Simulation summary

## ordered VWSe3.5Te0.5 (P3m1, No. 156), with the lattice vectors of Ta2W2Se7Te
DFT-LDA results
remark: doubtful: the smearing may have much effect on the result
spin polarisation in the vicinity of the Fermi level: -14.11 %
largest single-site spin moment (m_max): 0.648 μ_B

## SrCoOS (Pmmm, No. 47)
GGA-PBE results
remark: doubtful
spin polarisation in the vicinity of the Fermi level: -76.83 %
largest single-site spin moment (m_max): 1.858 μ_B

## SrPbRu2O6 (P4/mmm, No. 123)
GGA-PBE results
spin polarisation in the vicinity of the Fermi level: -2.37 %

## Cs2AgTiF6 (Fm-3m, No. 225)
GGA-PBE results
spin polarisation in the vicinity of the Fermi level: 96.58 %
largest single-site spin moment (m_max): 0.707 μ_B

## CuCo2O3 (P3m1, No. 156), at 16 GPa
GGA-PBEsol results
remark: doubtful
spin polarisation in the vicinity of the Fermi level: -12.09 %

## CrMoS6 (P4/mmm), at 4 GPa
vdW-DF-C09 results
spin polarisation in the vicinity of the Fermi level: 21.48 %
largest single-site spin moment (m_max): 0.683 μ_B

## GdCr2Ge2 (I4/mmm)
r²SCAN results
remark: doubtful
spin polarisation in the vicinity of the Fermi level: -3.90 %

## W4VN5 (I4/m, No. 87), at 4.5 GPa
GGA-PBE results
spin polarisation in the vicinity of the Fermi level: 55.27 %

## C15 TiCo2
GGA-PBE results
remark: doubtful
spin polarisation in the vicinity of the Fermi level: -25.31 %

## SnMoN2Br2 (P-6m2, No. 187)
WC results
spin polarisation in the vicinity of the Fermi level: 41.62 %

## Mo2CoNi2 (I4mm, No. 107)
GGA-PBEsol results
spin polarisation in the vicinity of the Fermi level: -50.48 %
largest single-site spin moment (m_max): 1.222 μ_B

## CoTi (Pm-3m, No. 221)
GGA-PBEsol results
remark: doubtful
spin polarisation in the vicinity of the Fermi level: 16.32 %
modulus of rigidity (Hill average): 52.61 GPa
E_VRH: 143.6 GPa
elastic tensor component C11: 228.0 GPa
polycrystalline Poisson's ratio ν (Hill average): 0.364
aggregate compressional wave velocity VP: 5.936 km s⁻¹
experimental value: shear modulus = 54 GPa, Young's modulus = 143 GPa, C11 = 203 GPa (rectangular parallelepiped resonance)